Calculated properties

Cu2ZnSiTe3S [Cm] by DFT-r2SCAN → theoretical energy band gap 0.56 eV
SrCoRuO5 [P21/c, monoclinic] by DFT-HSE06 → theoretical energy band gap 1.80 eV
half-Heusler ScRhTe by DFT-HSE06 → theoretical energy band gap 1.06 eV
InAl2P3 [Cc] by DD-RSH-CAM with spin-orbit coupling → theoretical energy band gap 2.43 eV
Ta5Mn3 [P4/mmm, tetragonal] by revTPSS → theoretical energy band gap 0.00 eV
MgGeP2 [I-42d, tetragonal] by DFT-HSE06 → theoretical energy band gap 2.07 eV [experimental value: MgGeP2 (sphalerite, F-43m): band gap 2.0 eV]
3R-CaSi2 [R-3m] by optB86b-vdW → theoretical energy band gap 0.00 eV [experimental value: band gap 0 eV (3-layer polytype, metallic, no gap)]
Cu2MgSiS4 [Pmn21] by DD-r2SCANH with spin-orbit coupling → theoretical energy band gap 3.47 eV [experimental value: optical gap 3.2 eV (at an unstated temperature, by diffuse reflectance)]